1. Y<sub>2</sub>MgO<sub>4</sub> (P4/mmm, #123): r2SCAN theoretical smallest valence-to-conduction band separation at the same k-point 2.13 eV
2. ZrO2 (Pa-3): r2SCAN total magnetic moment per atom 0.00 μ_B/atom
3. HfTaN3 (Ibca): r2SCAN heat of formation -1.58 eV per atom
4. K<sub>3</sub>Tl<sub>2</sub>Sn<sub>4</sub> (Immm, #71): r2SCAN total magnetic moment per atom 0.00 μ_B/atom
5. ZnAlGeN<sub>3</sub> (R-3m, #166): r2SCAN heat of formation -0.51 eV per atom
6. ZnBe2S3 (I4/mmm): r²SCAN+rVV10 total magnetic moment per atom 0.00 μ_B/atom
7. cinnabar-type HgSe: r²SCAN+rVV10 volume per atom 26.1 Å^3/atom [experiment: HgSe (F-43m): volume = 27.98 Å³/atom (diffraction)]
8. V6CoP (Pm-3): r2SCAN largest atom-resolved magnetic moment 1.12 μB, μ_0M_s 0.00 T, modulus of the electron spin polarization P(E<sub>F</sub>) 0.00 %, lowest energy among non-FM spin configurations, referenced to FM -9 meV per magnetic atom
9. Ga<sub>2</sub>NbO<sub>5</sub> (P1, #1): r2SCAN heat of formation -2.34 eV per atom
10. TiMoAl<sub>2</sub> (P2<sub>1</sub>/m, #11): r2SCAN total magnetic moment per atom 0.00 μ_B/atom
11. W<sub>3</sub>Mo<sub>3</sub>Co<sub>4</sub>Be<sub>2</sub>C<sub>2</sub> (F-43m, #216), along: 1 0 0: r2SCAN [100] ideal tensile strength 34.9 GPa, elongation at peak tensile stress 12 %
12. SrVN<sub>2</sub> (P4/nmm, #129), u: 3.0, double counting: following, bands: pbesol, kelvin: 600: PBEsol+DMFT at 600 K with U = 3 eV DMFT magnetic-ion character of the band-edge states (lesser of the two edge values, 0 if there is no gap or a broad band defines it) 0.00 %
13. InSn<sub>3</sub>Sb (C2/m, #12): r2SCAN heat of formation -0.04 eV per atom
14. (311) IrCuZn<sub>3</sub> surface (Cmmm, #65): r2SCAN vacuum work function 4.62 eV
15. CrNi<sub>2</sub>Ir (P4/nmm, #129): r2SCAN volume per atom 11.9 Å^3/atom
16. Ca<sub>2</sub>Fe<sub>2</sub>TaN<sub>5</sub> (Pnma, #62): r2SCAN total magnetic moment per atom 0.00 μ_B/atom
17. Bi<sub>2</sub>CoSnO<sub>6</sub> (P2<sub>1</sub>, #4): r²SCAN+U+rVV10 total magnetic moment per atom 0.00 μ_B/atom
18. La<sub>2</sub>NiSnS<sub>6</sub> (P-1, #2): r²SCAN+rVV10 heat of formation -1.51 eV per atom
19. Y8MnFe4Sc2GaO24 (I41): HSE06 theoretical smallest valence-to-conduction band separation at the same k-point 2.76 eV, theoretical band gap with SOC 2.73 eV
20. CaIrO<sub>4</sub> (C2/c, #15): r2SCAN total magnetic moment per atom 0.00 μ_B/atom
21. Mg<sub>2</sub>ScTi<sub>3</sub>S<sub>8</sub> (R-3m, #166): r2SCAN bulk elastic modulus 79 GPa
22. AgHf2BO6 (P21/c): r2SCAN volume per atom 11.2 Å^3/atom
23. YRhGaSb<sub>3</sub> (P3m1, #156): r²SCAN+rVV10 volume per atom 24.4 Å^3/atom
24. orthorhombic CaMnO<sub>3</sub>: r2SCAN volume per atom 10.2 Å^3/atom